Simulation summary

Crystal & Space group & Case & Method & Result & experimental value \\
\hline
Al1 B1 N2 & I$\bar{4}$2d & temperature: 300, grain: 20 & r²SCAN & lattice thermal conductivity along c at 300 K by the Boltzmann equation in r2SCAN 99.38 W/(m K) & - \\
B6 Ba7 Hf1 O18 & R$\bar{3}$ & temperature: 300 & r²SCAN & lattice thermal conductivity along c at 300 K by the Boltzmann equation in r2SCAN 1.23 W/(m K) & - \\
Ga3 N3 O1 Zn1 & P3m1 & temperature: 300, grain: 20 & r²SCAN & lattice thermal conductivity along c at 300 K by the Boltzmann equation in r2SCAN 59.92 W/(m K) & - \\
Al2 Be1 O6 Si1 & P4$_{2}$/nmc & temperature: 300 & r²SCAN & lattice thermal conductivity along c at 300 K by the Boltzmann equation in r2SCAN 25.24 W/(m K) & - \\
lanthanum mononitride & I4mm & temperature: 300 & r²SCAN & lattice thermal conductivity along c at 300 K by the Boltzmann equation in r2SCAN 6.00 W/(m K) & - \\
delafossite LaCuO$_{2}$ & R$\bar{3}$m & temperature: 300 & r²SCAN & lattice thermal conductivity along c at 300 K by the Boltzmann equation in r2SCAN 20.15 W/(m K); rise in the lattice thermal conductivity in r2SCAN at 300 K with one isotope of each element 0.4 % & - \\
trisilicon tetranitride & P2/m & temperature: 300 & r²SCAN & lattice thermal conductivity along c at 300 K by the Boltzmann equation in r2SCAN 113.61 W/(m K) & Si3N4 (P63/m): thermal conductivity = 180 W/(m K) (along c, 300 K) \\
BeAl2CSe2 & I-4m2 & temperature: 300 & r²SCAN & lattice thermal conductivity along c at 300 K by the Boltzmann equation in r2SCAN 32.33 W/(m K); rise in the lattice thermal conductivity in r2SCAN at 300 K with one isotope of each element 16.8 % & - \\
Cu1 Li1 Rh2 Sn2 Zr2 & R3m & temperature: 300 & r²SCAN+rVV10 & lattice thermal conductivity along c at 300 K by the Boltzmann equation in r2SCAN 1.91 W/(m K) & - \\